HSE run on C24H32O5 in P1 finished: calculated smallest direct gap = 4.58 eV, calculated SOC-corrected band gap = 4.58 eV
r²SCAN run on Pb2O(SeO4) in C2/m finished: Vzz(Se) = -0.84 ×10²¹ V/m², Se quadrupolar asymmetry parameter ηQ = 0.61
r2SCAN+rVV10 run on Sr2MnGaSe5 in Cmc2_1 finished: per-atom electron population of the occupied Mn(3d) states = 5.3, occupied Mn 3d band centre relative to EF = -3.32 eV, per-atom electron population of the occupied Ga(4s) states = 1.0, occupied Ga 4s band centre relative to EF = -7.75 eV, per-atom electron population of the occupied Ga(4p) states = 1.8, per-atom electron population of the occupied Se(4p) states = 4.9
r2SCAN shifted to the HSE06 gap run on glaserite-type Rb1.5Na0.5RuO4 finished: zero-frequency electronic refractive index = 1.89, ion-clamped dielectric constant = 3.56, index of refraction at 589 nm = 1.97, zero-frequency electronic birefringence Δn(0) = 0.067, refractive-index anisotropy at 589 nm = 0.067, photon energy at which the direct absorption coefficient reaches 1 μm⁻¹ = 2.63 eV
r²SCAN run on VPd3 in P6_3/mmc finished: logarithmic volume derivative of the magnetic moment = 1.82, bulk modulus B = 184 GPa [expt.: VPd3 (I4/mmm): bulk modulus = 180.3 GPa (ultrasonic sound velocities at 10 MHz)]
r2SCAN + SOC run on Na3HfV2S6 in C2/m finished: anisotropy constant K = 0.080 MJ/m³, MAE = 0.056 meV per magnetic atom
r²SCAN run on Ca2AlRuO6 in C2/m finished: C11 = 342 GPa, C12 = 99.7 GPa, C13 = 133 GPa, C22 = 332 GPa, C23 = 123 GPa, C33 = 350 GPa
r2SCAN+U shifted to the HSE06 gap run on Tl2NiVF6 in Fm-3m finished: direct contribution to the absorption coefficient at 589 nm = 0.00 per μm, η_max of an ideal 0.5 μm thick solar cell (direct transitions only) = 0.9 %
r2SCAN shifted to the HSE06 gap run on AuCrGeS3 in Cmcm finished: zero-frequency electronic refractive index = 3.61, ion-clamped dielectric constant = 13.0, index of refraction at 589 nm = 4.50, zero-frequency electronic birefringence Δn(0) = 0.251, refractive-index anisotropy at 589 nm = 0.349, photon energy at which the direct absorption coefficient reaches 1 μm⁻¹ = 1.33 eV
r2SCAN shifted to the HSE06 gap run on Na3In3TeS8 in R-3m finished: zero-frequency electronic refractive index = 2.65, ion-clamped dielectric constant = 7.00, index of refraction at 589 nm = 3.01, zero-frequency electronic birefringence Δn(0) = 0.219, refractive-index anisotropy at 589 nm = 0.398, photon energy at which the direct absorption coefficient reaches 1 μm⁻¹ = 2.35 eV
r²SCAN run on La3Ag in P4/mmm finished: C11 = 49.8 GPa, C12 = 17.3 GPa, C13 = 24.4 GPa, C33 = 33.1 GPa, C44 = 22.8 GPa, C66 = 13.6 GPa
r²SCAN run on WMnAl in I4mm (remark: metallic, and in good metals electrons carry most of the heat) finished: Pugh's ratio B/G = 1.47, longitudinal sound velocity = 5.57 km s⁻¹, vt = 3.33 km s⁻¹, average sound velocity = 3.68 km s⁻¹, Debye characteristic temperature = 461 K, theoretical minimum κL = 1.2 W/m·K
r2SCAN+rVV10 run on Ca3LaAs3 in P2_13 finished: atomic volume = 26.1 Å3/atom
r2SCAN+rVV10 run on CsErNb6Br18 in P-31c finished: mh* (ab plane) = 24 m_0, hole effective mass along [001] = 0.73 m_0
r²SCAN run on Er2AlSi2 in Immm finished: formation enthalpy = -0.78 eV per atom
r²SCAN run on ScIr7 in Fm-3m finished: L* = 87, redness (a*) = 0.00, b* = 2, chroma C* = 2
r²SCAN run on LaSc4Se6 in Cmcm finished: average net Bader charge per La atom = 1.80 e, average net Bader charge per Sc atom = 1.65 e, average net Bader charge per Se atom = -1.40 e
r²SCAN run on La3Pt8Zn in R3m finished: λ at the reflectance dip = 600 nm, reflectivity at the bottom of the spectral dip = 49 %
HSE run on C14H10Cl2O2 in P-1 finished: calculated electronic band gap = 4.49 eV
r²SCAN run on La2Pd4Ge3P in P-4m2 finished: L* = 75, redness (a*) = -2, b* = 7, chroma C* = 7
r²SCAN run on La4PdPt3 in Pmm2 finished: B0 = 84 GPa
r2SCAN+rVV10 run on BaLaCuSe3 in Pnma finished: electron effective mass along the b axis = 0.39 m_0, electron mass parallel to the c-axis = 0.88 m_0, me* along a = 0.93 m_0
r²SCAN run on VNi5Zn2 in I4/mmm finished: Fermi-level DOS projected onto V 3d orbitals (per eV per V atom) = 0.85, Fermi-level DOS projected onto Ni 3d orbitals (per eV per Ni atom) = 0.44, Fermi-level DOS projected onto Zn 3d orbitals (per eV per Zn atom) = 0.010
r²SCAN run on PaNS in P4/nmm finished: hydrostatic pressure coefficient of the energy gap = -24.7 meV/GPa, calculated ∂Eg/∂(ln V) = 3.81 eV, calculated V(∂Eg^dir/∂V) = 3.81 eV, bulk modulus B = 154 GPa
r²SCAN run on Ca2YbSbO6 in Pc finished: formation enthalpy = -2.81 eV per atom
r2SCAN+rVV10 run on Ba2AgZn3Bi4 in P-4m2 finished: NN Zn–Bi separation = 2.71 angstrom, NN Ag–Bi separation = 2.92 angstrom, NN Ba–Ag separation = 3.63 angstrom
r²SCAN run on Pd9Si2 in Pnma finished: C44 = 40.3 GPa, C55 = 33.2 GPa, C66 = 21.4 GPa
r2SCAN+U+rVV10 run on Tl3Cu2NiBr9 in P-3m1 finished: formation enthalpy = -0.64 eV per atom
r2SCAN+rVV10 run on RbLi2IBr2 in P21/m finished: m* of holes at 4° from the c-axis = 1.0 m_0, hole mass along the b-axis = 3.1 m_0, mh* (4° from a*) = 4.2 m_0
r²SCAN run on Cs2CdH4 in Pnma finished: ⟨V_Bader⟩(Cs) = 40.2 Å^3, ⟨V_Bader⟩(Cd) = 24.6 Å^3, ⟨V_Bader⟩(H) = 14.9 Å^3
r²SCAN run on Zr3BBi in Cmcm finished: interband ε2 averaged over 800–2500 nm = 22
r2SCAN+rVV10 run on Y2Bi in P4/nmm finished: formation enthalpy = -0.79 eV per atom